First-principles data

Experimentally, SiC (4H, P63mc) at ambient pressure has a band gap of 3.26 eV (below 5 K). At the HSE06+D3(BJ) level, 4H-SiC (6 GPa) shows a calculated electronic band gap of 3.2 eV. At the PBEsol level, W2V2SeTe7 (P3m1) (on the lattice of W2Mo2SeTe7) shows a density of states within about 0.4 eV of the Fermi energy of 0.348 states/eV per atom, a near-E_F spin polarization of -18.80 % and a maximum site-projected spin moment of 0.803 μB. According to r2SCAN+D3(BJ)-ATM, monoclinic ordered MoSe₁.₂₅Te₀.₇₅ (#6) ((001) biaxial strain, ε = -1.5%) (remark: doubtful) has an orientationally averaged electronic relative permittivity ε_r,∞ of 13.60 and a direction-averaged n(0) of 3.688. According to AM05, skutterudite LaOs₄Sb₁₂ (remark: doubtful: it includes the strain energy of another functional's geometry) has a formation energy from the elements of -0.2 eV atom⁻¹. According to WC, tetragonal NiRu (#123) has a mean atomic volume of 12 Å³ per atom. At the PBEsol level, hexagonal ordered Ba₀.₅Sr₀.₅Pt₅ (#191) ((0001) biaxial strain, ε = +2%) shows a density of states within about 0.4 eV of the Fermi energy of 0.787 states/eV per atom. At the PET-OMat-S (machine-learned potential) level, monoclinic YInN₂ (#12) (R3̄m configuration) shows an energy per atom referenced to the Cm atomic arrangement of -7.722 meV atom⁻¹. According to PBE+D3, trigonal Sn₃N₄ (#159) (remark: doubtful: it includes the strain energy of another functional's geometry) has a formation energy from the elements of 0.4 eV atom⁻¹. According to Tersoff (force field), Si (C2/m) (+3.6% uniaxial strain along [100]) has a strain energy of 8.745 meV atom⁻¹ and an axial stress under uniaxial loading (tensile positive) of 3.733 GPa. At the r²SCAN level, monoclinic LaLu₅Al₂O₁₂ (#8) shows a formation energy from the elements of -3.7 eV atom⁻¹. At the EAM (force field) level, W4Mo (I4/m) shows a mean atomic volume of 16 Å³ per atom. According to PET-MAD-S 1.6 (machine-learned potential), monoclinic Th₃B₂C₃ (#10) has a mean atomic volume of 16 Å³ per atom. In experiments on LaAuSb2 (P4/nmm), the volume is 25.66 Å³/atom (diffraction). At the MACE-MPA-0 (machine-learned potential) level, tetragonal LaAuSb₂ (#129) shows a mean atomic volume of 27 Å³ per atom. At the GLLB-SC level, cubic perovskite PbSnO₃ (#221) shows an effective mass of electrons of 0.29 m_0. At the PET-OMat-S (machine-learned potential) level, tetragonal LuAgS₂ (#141) ((100) biaxial strain, ε = +1.6%) shows a strain energy of 2.715 meV atom⁻¹ and a direction-averaged in-plane stress σ_ip (positive for tension) of 1.458 GPa. At the WC level, rock-salt InAs (Fm-3m) (+1.6% uniaxial strain along [110]) shows a density of states within about 0.2 eV of the Fermi energy of 0.564 states/eV per atom and an average band velocity magnitude at E_F of 8.390 10⁵ m/s. As measured, Si3N4 (P63/m) has a shear modulus of 123 GPa (β), a Young's modulus of 300 GPa (ceramic, hot-pressed tool material), a C11 of 433 GPa (β, single crystal), a C12 of 195 GPa (single crystal, Brillouin scattering), a C13 of 120 GPa (β, whiskers) and a C33 of 574 GPa (β, single crystal). According to PET-OMAD-S (machine-learned potential), β-Si₃N₄ (relaxed from P63) has an arithmetic mean of the Voigt and Reuss shear moduli of 107.5 GPa, an E_VRH of 280.1 GPa, a C11 of 395.0 GPa, a C12 of 186.8 GPa, a C13 of 116.7 GPa and a C33 of 496.3 GPa. According to GW (G0W0@PBE), In2ClBr (P4/mmm) has a calculated electronic band gap of 2.0 eV. At the PBE level, tetragonal TiAlAs₂ (#115) shows a mean atomic volume of 24 Å³ per atom. At the SCAN level, a nanosheet of ordered MoS₁.₅Se₀.₅ (remark: doubtful) shows an E_vac − E_VBM of 6.2 eV. As measured, Si0.5Ge0.5 (diamond-type random alloy, Fd-3m) has a highest zone-centre phonon of 490 cm⁻¹ (film, 300 K, Raman scattering). According to BLYP, SiGe (P-3m1) (remark: without LO-TO splitting) has a highest-frequency Γ mode without LO–TO splitting of 448 1/cm. At the PBE+rVV10L level, trigonal PbSiN₂ (#156) ((0001) biaxial strain, ε = -1%) shows a calculated direct band gap of 1.170 eV. Experiment gives KI (NaCl structure, Fm-3m) an electron mass of 0.398 m_e (band mass, not polaron mass). At the PBE level, B2 KI shows an effective mass of electrons of 0.30 m_0. In the lab, unstrained ZnSe (phase not stated) shows a band gap of 2.7 eV (300 K, direct; zincblende and wurtzite not distinguished). According to HSE06@PBE, hexagonal ZnSe (#186) (cell parameters taken from ZnS) has a calculated electronic band gap of 2.9 eV.